Computed values

At the a calculation of effective masses (r2SCAN on HSE06's structure, without spin-orbit coupling) level, Y2ZrMoO8 [P4/nbm] shows an average effective mass of holes with the r²SCAN functional of 4.87 m0, an electron DOS mass of 3.50 m0, a lightest principal electron mass of 2.45 m0, a maximum directional electron effective mass of 35.37 m0, a splitting between the lowest and next conduction bands at the conduction band minimum of 0.20 eV and a hole density-of-states effective mass of 8.33 m0. At the r2SCAN+rVV10 level, ζ-vanadium pentoxide [C2/m] shows a pressure derivative of the average refractive index (dn/dP) of 16.28 10⁻³ per GPa, a highest photoelastic stress coefficient of 14.89 per TPa, a maximum acousto-optic figure of merit M2 for longitudinal waves of 31.6 10⁻¹⁵ s³/kg and a maximum Brillouin figure of merit n⁷p²/(ρv) of 1070 10⁻⁹ m² s/kg. At the r2SCAN+rVV10 level, RbCaAs [P4/nmm] shows a highest Γ-point phonon frequency without LO–TO splitting of 229 cm^-1. In the lab, CuGaO2 (Pna21) shows a band gap of 1.47 eV (powder, diffuse reflectance absorption edge). At the HSE06 level, β-copper gallium oxide shows a computed Eg of 1.42 eV.